Simulation summary

formula	symmetry	system	functional	remark	result	observed
ScGe2NbO6	#38	under biaxial strain of -3% in the (001) plane	DFT-PBEsol	-	E_strain 15.80 meV atom⁻¹; mean in-plane normal stress in the tension-positive convention -6.372 GPa	-
dicopper telluride	#63	-	DFT-PBE	-	N(E) within ~0.2 eV of EF 0.101 states/eV per atom	-
TiIr2NiSi4	#6	-	SevenNet-l3i5 (machine-learned potential)	doubtful: it relaxed to a cell whose proportions differ from the given one's by over 8%; without LO-TO splitting	highest Γ-point phonon frequency 478 1/cm	-
CdZn2S3	#156	+3% uniaxial strain parallel to [11-20]	Stillinger-Weber (force field)	-	E_strain 6.360 meV atom⁻¹; uniaxial stress (tension positive) 3.207 GPa	-
Li6NbAsO8	#3	uniaxial strain ∥ [010]: +3%, transverse dimensions constant	PBE0@PBE	-	theoretical E_gap 5.84 eV	-
AgInAu2Sn	P3m1	-1.2% biaxial strain in the (10-10) plane	PET-OMat-S (machine-learned potential)	-	volume per atom 22.7 Å³/atom	-
CdZn2O3	#44	-	DFT-PBEsol	doubtful: the gap is so narrow that the bands may be crossed or inverted	theoretical minimum direct band gap 0.087 eV	-
WSeTe	-	nanosheet, +2.25% uniaxial strain along the shortest lattice vector	rev-vdW-DF2	-	lowest zone-center optical phonon frequency (negative if imaginary) 134.2 1/cm	-
ScB5N6	#187	-	LAK	-	N(E) within ~0.4 eV of EF 0.111 states/eV per atom	-
Ag3CuIn4	#25	under biaxial strain of +1.5% in the (001) plane	DFT-PBE	-	N(E) within ~0.2 eV of EF 0.381 states/eV per atom	-
Mg4HfSnSi2N8	#1	-	HSE06@PBE	-	theoretical minimum direct band gap 4.162 eV	-
tungstia	#113	-	DFT-PBE	doubtful: the cell is unstable against strain in DFT	elastic modulus C11 170.7 GPa; elastic modulus C12 189.9 GPa; elastic modulus C13 122.7 GPa; elastic modulus C33 177.1 GPa; elastic modulus C44 58.00 GPa	-
germanium(II) sulfide	-	nanosheet, isotropic in-plane strain of +1.2%	DFT-PBE	doubtful: it relaxed to a cell whose proportions differ from the given one's by over 8%	CBM effective mass 0.34 m_e	-
SrEuMg4Sb4	#10	-	DFT-PBEsol	-	volume per atom 29.0 Å³/atom	-
TiWO5	#38	+1.5% uniaxial strain parallel to [001]	DFT-PBE	-	volume per atom 13.3 Å³/atom	-
CdPb2Te3	#5	-	rev-vdW-DF2	without LO-TO splitting	highest Γ-point phonon frequency 135 1/cm	-
ordered Sn1.5Si1.5N4	#6	under biaxial strain of +1.2% in the (010) plane	HSE06@PBE	-	theoretical minimum direct band gap 2.667 eV	-
KTiSn2O6	#38	-	SevenNet-0 (machine-learned potential)	-	volume per atom 19.8 Å³/atom	-
ordered WTe1.5S0.5	-	nanosheet, isotropic in-plane strain of -1.5%	DFT-r2SCAN	doubtful	ionization potential 5.17 eV	-
ordered GaP0.5As0.5	#160	-	DFT (LDA)	-	formation energy per atom -0.35 eV/atom	-
YNbO4	Cmmm	at 3 GPa	DFT-PBE	-	CBM effective mass 0.87 m_e	-
ditantalum pentoxide	#25	-	DFT (LDA)	-	theoretical minimum direct band gap 2.559 eV	Ta2O5 (Amm2): band gap 4.0 eV (powder, diffuse reflectance)
ScGe2SbTe5	#156	-	PET-MAD-S 1.6 (machine-learned potential)	doubtful: it includes the strain energy of another functional's geometry	formation energy per atom -0.44 eV/atom	-
PbTiTe3	R3m	-	rev-vdW-DF2	-	D_calc 7.025 g/cm³; ⟨dNN⟩ 2.876 Å; lattice constant a 3.999 Å; unit cell dimension c 32.66 Å; average nearest-neighbor distance at the 3-coordinate Te site 2.869 Å	-